DFT results

PBEsol+DMFT run on FeP (space group C2/m) finished: maximum dynamically screened moment of a d shell in the paramagnetic state = 0.226 Bohr magnetons, largest instantaneous d-shell moment m_inst = 1.655 Bohr magnetons, quasiparticle mass enhancement = 1.383
DFT (r2SCAN) run on ScPt2Si (space group Cmcm), (010)-oriented surface, d_slab = 14.6 Å finished: electronic DOS in a window of about ±0.2 eV centered on the Fermi energy = 0.266 states/eV per atom
DFT (r2SCAN) run on RbKBrI (space group P4/mmm), (110) surface, 6.9 Å film finished: surface energy = 0.11 J/m^2
DFT (r2SCAN) run on CsNaCuP (space group P21/m) finished: lattice parameter a = 6.492 Å, b-axis length = 5.276 Å, c-axis length = 6.736 Å
hybrid DFT (HSE06) run on Y5NiSe4 (space group I4/m), (100)-oriented surface, d_slab = 8.9 Å (remark: doubtful: the average over energy may be far from the value at the Fermi level itself, and can even change the other way) finished: electronic DOS in a window of about ±0.2 eV centered on the Fermi energy = 0.565 states/eV per atom
r²SCAN+D3(BJ)-ATM run on GaVO4 (space group C2/m) finished: V/N = 11.2 A^3/atom
BEEF-vdW run on Fe2Ni7 (space group P-31m), (0001)-oriented surface, d_slab = 18.1 Å (remark: doubtful: it includes the strain energy of another functional's geometry) finished: surface energy = 1.82 J/m^2
DFT (PBEsol) run on Ba2CoN2, film, in (001) orientation,, around 13 Å in thickness, indices relative to the ordered structure's axes, outermost N exchanged for C finished: E_vac − E_CBM = 2.17 eV
hybrid DFT (HSE06) run on Ag2SiSeTe2 (space group Cmc21), (010)-oriented surface, d_slab = 3.7 Å finished: computed energy gap = 2.34 eV
DFT (r2SCAN) run on TiRu6Al5 (space group I4/mmm) finished: lattice parameter a = 4.245 Å, c-axis length = 17.93 Å
hybrid DFT (HSE06) run on NbRhAs2 (space group Pnma) (remark: doubtful: it includes the strain energy of another functional's geometry) finished: formation enthalpy = -0.78 eV/atom
DFT (r2SCAN) run on AlB2-type CrB2 finished: electronic DOS in a window of about ±0.4 eV centered on the Fermi energy = 0.399 states/eV per atom, spin polarisation in the vicinity of the Fermi level = 62.73 %, largest single-site spin moment (m_max) = 2.079 Bohr magnetons; vs experimental value: ordered moment = 0.5 μB (hexagonal C32 (AlB2-type), single crystal, for Cr, neutron scattering)
DFT (PBEsol) run on SrTaF7 (space group P21/m), (010)-oriented surface, d_slab = 10.8 Å finished: ionisation energy = 9.12 eV
DFT-LDA run on WO2F2, 2D sheet finished: WF = 9.28 eV
hybrid DFT (HSE06) run on LuCuAs2 (space group P4/nmm), (100)-oriented surface, d_slab = 7.6 Å (remark: doubtful: it includes the strain energy of another functional's geometry) finished: surface energy = 1.22 J/m^2
DFT (r2SCAN) run on Sr3AlO4H (space group I4/mcm) finished: lattice parameter a = 6.735 Å, c-axis length = 11.17 Å; vs experimental value: a = 6.756, c = 11.157 Å (powder diffraction)
MACE-MPA-0+D3(BJ) (machine-learned potential) run on alpha-cristobalite GeO2 finished: formation enthalpy = -1.81 eV/atom; vs experimental value: GeO2 (amorphous): formation enthalpy = -128.3 kcal/mol (298 K, glass)
hybrid DFT (HSE06) run on W2RuNi, (100) film, about 8 Å thick ({110} on the underlying tetragonal axes), with Rh for the outermost Ni finished: computed energy gap = 0.00 eV
DFT (PBEsol) run on Mn2Fe2Co2SnSi (space group P-4m2) finished: lattice parameter a = 4.000 Å, c-axis length = 5.857 Å, density = 8.615 g/cc, average nearest-neighbor distance ⟨d_NN⟩ = 2.439 Å, mean Mn–neighbor distance (8 nearest neighbors) = 2.481 Å, mean Fe–neighbor distance (8 nearest neighbors) = 2.481 Å
DFT (PBEsol) run on CrPt (space group P4/mmm) finished: V/N = 13.2 A^3/atom
DFT-LDA run on Sc2CoAl4Ge2 (space group I4/mmm), (100)-oriented surface, d_slab = 4.0 Å finished: electronic DOS in a window of about ±0.2 eV centered on the Fermi energy = 0.713 states/eV per atom
PET-MAD-S 1.6 (machine-learned potential) run on SrCaPb4Sn2Te8 (space group I4/mmm) finished: maximum zone-centre vibrational frequency of the computational cell = 152.8 cm-1, enthalpy of mixing ΔH_mix from the P4/mmm end members SrPb2SnTe4 and CaPb2SnTe4 = 0.533 meV atom⁻¹
r²SCAN+D3(BJ)-ATM run on Y2Pd2Ga (space group P4/mbm), (100)-oriented surface, d_slab = 11.2 Å (remark: doubtful: it includes the strain energy of another functional's geometry) finished: surface energy = 1.56 J/m^2
DFT-LDA run on CsTl2NbTe4 (space group I-42m), (001)-oriented surface, d_slab = 9.0 Å finished: ionisation energy = 5.51 eV
DFT (r2SCAN) run on post-perovskite MgGeO3, Sr_Mg, substitution level 1/6 finished: ΔE_sub = 0.78 eV
M08-SO run on In4Ga4Se5Te3 (space group Pm), neutral Ga-on-In antisite (site 1 of 4), 32-atom cell finished: computed largest spacing between adjacent energy levels near the Fermi level = 2.491 eV, computed gap between the highest occupied and lowest unoccupied levels = 2.491 eV
DFT (PBEsol) run on Au3GaSn (space group P21/m), (001)-oriented surface, d_slab = 8.6 Å finished: surface energy = 0.74 J/m^2
BEEF-vdW run on CaMg2Zn9 (space group C2/m), (100) surface, 12.7 Å film (remark: doubtful: it includes the strain energy of another functional's geometry) finished: surface energy = 0.80 J/m^2
DFT (r2SCAN) run on Ca3Ag2Zn (space group P4/mmm), (110)-oriented surface, d_slab = 5.1 Å finished: surface energy = 0.63 J/m^2
DFT (PBEsol) run on GeP, 2D sheet finished: E_vac − E_CBM = 4.54 eV
DFT (PBEsol) run on HgZnS2 (space group R3m), neutral S vacancy (next to 1 Hg and 3 Zn), 28-atom cell, from the pure elements (remark: doubtful: two programs disagree under PBEsol) finished: ΔE_f = 2.03 eV
DFT-LDA run on Ti4CoAl3 (space group Cm), (010)-oriented surface, d_slab = 7.5 Å finished: WF = 3.48 eV